Computed values

Compound & Symmetry & Case & expt. & Functional & Remark & Result \\
\hline
BaInBi & Pnma & - & - & r²SCAN+rVV10 & - & bulk modulus 29 GPa \\
Zr4TiN5 & C2/m & - & - & r2SCAN & - & bulk modulus 259 GPa \\
MgIn$_2$SnN$_4$ & I-42m & - & - & the study of doping limits (r²SCAN, against HSE06's band edges) & - & n-type doping limit below the conduction-band bottom -0.98 eV; p-type doping limit above the valence-band top 1.37 eV; higher doping limit 1.37 eV \\
BaCuSeF & P4/nmm & - & band gap 3.0 eV (optical measurement) & HSE06 & - & theoretical band gap 2.55 eV \\
SrCu2Ga3 & P6/mmm & - & - & r2SCAN & - & magnetic moment 0.00 μB/atom \\
YZr$_3$N$_4$ & Pm-3m & (100) facet & - & r2SCAN & - & adsorption energy of whole H2O in r2SCAN -0.71 eV \\
wurtzite-derived β-copper gallium oxide & - & - & CuGaO2 (R-3m): density 6.034 g/cm³ (X-ray) & r2SCAN & - & density 5.76 g/cm³; energy above competing phases 174 meV/atom; cohesive energy 4.44 eV/atom \\
In2AlN3 & Cmc21 & - & - & r2SCAN & - & volume 13.7 Å³/atom \\
ZnGaAsS & Pmm2 & - & - & HSE06+D3 & - & formation energy -0.58 eV/atom \\
Au$_5$Sn$_7$ & C2/m & - & - & r²SCAN+rVV10 & with spin-orbit coupling & energy above competing phases 73 meV/atom \\
EuGdCuO$_4$ & I4mm & (102) facet & - & r²SCAN+U+rVV10 & may be polar & surface energy 1.47 J/m2 \\
TaRh$_4$Al$_5$ & P4/mmm & - & - & r2SCAN & - & formation energy -0.98 eV/atom \\
TiNi$_4$Ga$_3$ & Im-3m & - & - & r2SCAN & - & density 8.33 g/cm³; energy above competing phases 87 meV/atom; cohesive energy 4.37 eV/atom; states at Fermi level 0.60 per eV per atom \\
delta-MoN & P63mc & (10-10) surface & - & r²SCAN+rVV10 & - & surface energy 2.69 J/m2 \\
monoclinic copper germanium sulfide & - & - & formation enthalpy -213.7 kJ/mol (298 K, EMF) & r2SCAN & - & formation energy -0.41 eV/atom \\
double perovskite Ba2YBiO6 & Fm-3m & gap: HSE06, wavelength: 589, thickness: 500 & - & an independent-particle absorption spectrum with spin-orbit coupling (r²SCAN, with HSE06's shift) & - & theoretical height of the onset of absorption above the band gap with spin-orbit coupling 0.49 eV; refractive index at 589 nm with spin-orbit coupling 2.05; birefringence at 589 nm with spin-orbit coupling 0.000 \\